First-principles data

| Formula | Symmetry | Case | measured | Theory | Remark | Result |
|---|---|---|---|---|---|---|
| intermetallic Ta5Nb | P2/m | - | - | PBEsol | - | electronic density of states near the Fermi level (within about 0.2 eV) 1.313 states/eV per atom |
| magnesium metagermanate ilmenite | - | - | - | r2SCAN | - | harmonic mean of the directional hole effective masses 1.991 m_e |
| SnBi2Sb2Te7 | P-3m1 | pressure: 1 GPa | - | PET-OMat-S+D3(BJ) (machine-learned potential) | - | softest optical mode frequency at q = 0 (negative if unstable) 20.92 1/cm |
| Hf3VSe8 (hafnium vanadium selenide) | - | nanosheet, ε_biax = +1.6% in plane | - | PBEsol | doubtful | WF 5.32 eV |
| ordered NiGe0.5Si0.5 | Pmm2 | uniaxially strained by +1.6% along [100] | - | PBE | - | first-shell Si bond distance (max.) 2.777 Å; strain averaged over the two transverse directions -0.725 % |
| Li6NbAsO8 | P2 | uniaxially strained by +3% along [010] | - | PBE0@PBE | - | calculated minimum direct band gap 6.065 eV |
| dibismuth tetroxide | P42/mnm | starting from the Imma phase | BiO2 (C2/c): band gap = 2.0 eV (powder) | PBEsol | - | calculated energy band gap 0.00 eV |
| Co2ZrSnH6 | Amm2 | spins ferromagnetic | - | r2SCAN | - | calculated energy band gap 0.00 eV |